hybrid DFT (HSE06) gives tetragonal ZnIn2GeN4 (I-42m, no. 121) a calculated band gap of 1.61 eV.
MS-PBEl gives tetragonal Ag6GeSO8 (I41/amd, no. 141) ((001)-plane biaxial strain: -1%) a calculated band gap of 0.00 eV.
HSE06+D3 predicts that monoclinic C10H8N2S2 (P21/c, no. 14) (under 1 GPa) has a volume of 10.2 Å³/atom. In experiments on C10H8N2S2 (P21/c) at ambient pressure, the volume is 10.94 Å³/atom (153 K, diffraction).
hybrid DFT (HSE06) gives cubic ScHfCoNi (F-43m, no. 216) (shear strain of +1.12% between the [001] and [110] directions) a density of states within about 0.2 eV of the Fermi level of 0.517 states/eV per atom, a mean Fermi velocity of 5.381 10⁵ m/s, an energy relative to the unstrained cell of 0.402 meV/atom and a shear stress of 0.716 GPa.
PET-OMAD-S (machine-learned potential) predicts that orthorhombic LaPdSi2 (Cmcm, no. 63) has a bulk modulus of 105 GPa.
PET-MAD-S 1.6 (machine-learned potential) gives hexagonal MgCuSb (P63/mmc, no. 194) (remark: without LO-TO splitting) a highest zone-center phonon of 218 cm-1.
hybrid DFT (HSE06) gives rhombohedral Ti4IrNi3 (R-3m, no. 166) ((0001)-plane biaxial strain: -1.6%) a volume of 13.6 Å³/atom.
rVV10 predicts that Os2Fe4GaSn (Amm2) (remark: doubtful: it includes the strain energy of another functional's geometry) has a formation energy of 0.20 eV/atom.
PBEsol+DMFT gives cubic FeCo3 (Pm-3m, no. 221) a largest lasting moment of a d shell in the paramagnet of 1.769 μB and a largest instantaneous moment of a d shell of 2.361 μB.
DFT (PBEsol) predicts that hexagonal KCoO2 (P63/mmc, no. 194) has a density of 4.978 g/cm³, a mean distance to the nearest neighbour of 2.102 Å, a lattice constant a of 2.966 Å, a lattice constant c of 11.39 Å and a mean distance from the K site to its 6 nearest neighbours of 2.578 Å. In experiments on KCoO2 (tetragonal, P4/nmm), the density is 3.65 g/cm³ (powder, directly measured, not X-ray density).
PBEsol+SOC gives tetragonal YFe2C2 (I4/mmm, no. 139) (using the LaFe2C2 cell parameters) a density of states within about 0.2 eV of the Fermi level of 0.667 states/eV per atom.
DFT (r2SCAN) predicts that tetragonal LaCuAuSn2 (I-4m2, no. 119) (using the LaCuAuGe2 cell parameters) has a density of states within about 0.2 eV of the Fermi level of 0.256 states/eV per atom.